Task: estimate the HSE06 result for Y2IrO6 [P42/mnm].
Answer: ε_∞ 5.58, refr. index 2.36, birefringence δ 0.029, normal-incidence reflectance below the band gap 0.164 and electronic polarizability α_e 17.5 Å³ per formula unit

Q: What does r2SCAN + spin-orbit coupling give for n-type carriers in BaIn [#63] (remark: The undoped crystal's own electrons and holes change the coefficient by 10 μV/K or more up to 10²¹ per cm³ at 300 K, up to 10²¹ at 600 K and up to 10²¹ at 900 K, and the second set's often at heavier doping and lower temperature too. Those values, of which some even have their sign reversed, hang on the overlap, and on giving electrons and holes the same relaxation time. r2SCAN can close a real gap. HSE06 gives these bands no gap)?
A: The Seebeck coefficient at 900 K and a carrier concentration of 1e+18 cm⁻³ is -12 uV/K, the Seebeck coefficient at 900 K and a carrier concentration of 1e+19 cm⁻³ is -12 uV/K, the Seebeck coefficient at 900 K and a carrier concentration of 1e+20 cm⁻³ is -14 uV/K and the Seebeck coefficient at 900 K and a carrier concentration of 1e+21 cm⁻³ is -29 uV/K.

Q: What does HSE06 + spin-orbit coupling give for valence-band holes in CaAl12Si4O27 [#147] (remark: The holes are so heavy that they may hop rather than move in bands, which the calculation assumes)?
A: The Seebeck coefficient at 900 K and a carrier concentration of 1e+18 cm⁻³ is 881 uV/K, the Seebeck coefficient at 900 K and a carrier concentration of 1e+19 cm⁻³ is 682 uV/K, the Seebeck coefficient at 900 K and a carrier concentration of 1e+20 cm⁻³ is 484 uV/K and the Seebeck coefficient at 900 K and a carrier concentration of 1e+21 cm⁻³ is 286 uV/K.

Task: estimate the r2SCAN result for IrAuSn2 [#164].
Answer: temperature coefficient of resistivity at 300 K 0.34 % per K, 77 K resistivity 2.8 μΩ·cm, 8 nm wire resistivity at 300 K along the best of three axes 19 μΩ·cm, current-weighted MFP at 300 K 8.9 nm, transport relaxation time τ_tr (Drude model, 300 K) 8.7 fs and electronic thermal conductivity from the Wiedemann–Franz law at 300 K 56 W m-1 K-1

Task: estimate the HSE06 + spin-orbit coupling result for n-type carriers in MgHg2CdTe4 [#121].
Answer: Seebeck coefficient at 600 K and a carrier concentration of 1e+18 cm⁻³ -271 uV/K and Seebeck coefficient at 600 K and a carrier concentration of 1e+19 cm⁻³ -111 uV/K

Q: What does r2SCAN + spin-orbit coupling give for n-type carriers in sodium iodate [#62]?
A: The Seebeck coefficient at 900 K and a carrier concentration of 1e+18 cm⁻³ is -744 uV/K, the Seebeck coefficient at 900 K and a carrier concentration of 1e+19 cm⁻³ is -546 uV/K, the Seebeck coefficient at 900 K and a carrier concentration of 1e+20 cm⁻³ is -348 uV/K and the Seebeck coefficient at 900 K and a carrier concentration of 1e+21 cm⁻³ is -160 uV/K.

Task: estimate the r2SCAN result for AgCuGa2O4 [P-6m2].
Answer: high-frequency edge of the phonon DOS 758 cm⁻¹, highest Γ-point LO phonon wavenumber 758 cm⁻¹, first moment of the normalized phonon density of states 338 cm⁻¹, Debye temperature from the mean lattice vibrational frequency 648 K, largest phonon band gap 29 cm⁻¹ and ZPE 62.8 meV/atom

Task: estimate the r2SCAN + spin-orbit coupling result for n-type carriers in CsMgH3 [#166].
Answer: Seebeck coefficient at 900 K and a carrier concentration of 1e+18 cm⁻³ -519 uV/K, Seebeck coefficient at 900 K and a carrier concentration of 1e+19 cm⁻³ -322 uV/K and Seebeck coefficient at 900 K and a carrier concentration of 1e+20 cm⁻³ -143 uV/K

Task: estimate the r2SCAN+rVV10 result for W2Se3S [#187].
Answer: directionally averaged linear thermal expansion coefficient α_L at 1000 K 7.9 ppm/°C and directionally averaged linear thermal expansion coefficient α_L at 1300 K 7.9 ppm/°C

Task: estimate the r2SCAN result for Sc3CuO [#63].
Answer: energy below which phonons contribute half of the electrical resistivity at 77 K 16 meV

Task: estimate the r2SCAN+rVV10 result for ZnGaAlTe4 [#82] (calculated at 600 K).
Answer: frequency below which phonons contribute 50% of κ_L in 100 nm grains 40 cm⁻¹ and frequency below which phonons contribute 90% of κ_L in 100 nm grains 74 cm⁻¹

Q: What does r2SCAN+rVV10 give for alpha-GeSe [Pnma] (at 300 K)?
A: The lattice thermal conductivity is 4.7 W m-1 K-1, the κ_L (isotopically pure) is 4.9 W m-1 K-1, the phonon thermal conductivity κ_ph in grains of size 100 nm is 3.5 W m-1 K-1, the thermal diffusivity due to phonons is 2.8 mm²/s, the constant-volume volumetric heat capacity ρc_v is 1.68 MJ/(m³ K) and the heat-capacity-weighted anharmonic linewidth (% of frequency) is 0.98.
Measurements on it find a thermal conductivity of 2.2 W/(m K) (polycrystal, 300 K).

Task: estimate the r2SCAN result for Ni2HfGa [#225].
Answer: Raman shift Δν̃ of the most intense peak 104 cm⁻¹

Q: What does r2SCAN give for Tb3CuSiS7 [#173] (calculated at 300 K)?
A: The lattice thermal conductivity is 2.2 W m-1 K-1, the κ_L (isotopically pure) is 2.3 W m-1 K-1, the phonon thermal conductivity κ_ph in grains of size 100 nm is 1.5 W m-1 K-1, the thermal diffusivity due to phonons is 1.2 mm²/s, the constant-volume volumetric heat capacity ρc_v is 1.83 MJ/(m³ K) and the heat-capacity-weighted anharmonic linewidth (% of frequency) is 1.6.

Task: estimate the r2SCAN+U result for CeSiBO5 [#144].
Answer: atomic volume 11.4 Å^3/atom
In experiments on it, the volume is 11.32 Å³/atom (diffraction).

Task: estimate the HSE06 + spin-orbit coupling result for holes in Pt3Ga7 [Im-3m].
Answer: Seebeck coefficient at 900 K and a carrier concentration of 1e+18 cm⁻³ -2 uV/K, Seebeck coefficient at 900 K and a carrier concentration of 1e+19 cm⁻³ -2 uV/K, Seebeck coefficient at 900 K and a carrier concentration of 1e+20 cm⁻³ -2 uV/K and Seebeck coefficient at 900 K and a carrier concentration of 1e+21 cm⁻³ -6 uV/K